Calculated properties

| formula | space group | method | remark | enthalpy of formation [eV/atom] | observed |
|---|---|---|---|---|---|
| CoTiSr2O6 | P4/mmm | GGA-PBE | doubtful: it includes the strain energy of another functional's geometry | -2.42 | - |
| CaPbSn2O6 | P4/mmm | MACE-MPA-0 (machine-learned potential) | - | -1.87 | - |
| BiAuTe2 | P3m1 | GGA-PBEsol | - | 0.07 | - |
| Zr3Si3N8 | Pm | GGA-PBEsol | doubtful: it includes the strain energy of another functional's geometry | -1.17 | - |
| WMoTe4 | P-6m2 | SCAN | doubtful: it includes the strain energy of another functional's geometry | -0.11 | - |
| Sr2SbTaO6 | I4/m | GGA-PBEsol | doubtful: it includes the strain energy of another functional's geometry | -2.60 | - |
| Ca2Sr2As2O | Imm2 | GGA-PBEsol | - | -1.68 | - |
| PtWS2Te2 | P3m1 | GGA-PBE | doubtful: it includes the strain energy of another functional's geometry | -0.23 | - |
| ScVCl8 | P2 | GGA-PBE | doubtful: it includes the strain energy of another functional's geometry | -1.48 | - |
| SiGe | Cm | r²SCAN | doubtful: it includes the strain energy of another functional's geometry | 0.02 | - |
| ScBN2 | P3m1 | PET-OMat-S (machine-learned potential) | - | -0.72 | - |
| VMnAs2Br2 | Pm | SevenNet-0 (machine-learned potential) | doubtful: it relaxed to a cell whose proportions differ from the given one's by over 8% | -0.29 | - |
| ZrSn2SiGe4 | Pm | r2SCAN+rVV10 | - | 0.18 | - |
| Mg2Pt | Fm-3m | SCAN | - | -0.80 | Mg2Pt (I4/mcm): formation enthalpy -196 kJ/mol (at 298 K, by solution calorimetry) |
| K5Cl3Br2 | R-3m | PET-OMAD-S (machine-learned potential) | - | -1.93 | - |
| WTaO4 | Cmmm | r²SCAN | doubtful: it includes the strain energy of another functional's geometry | -2.36 | - |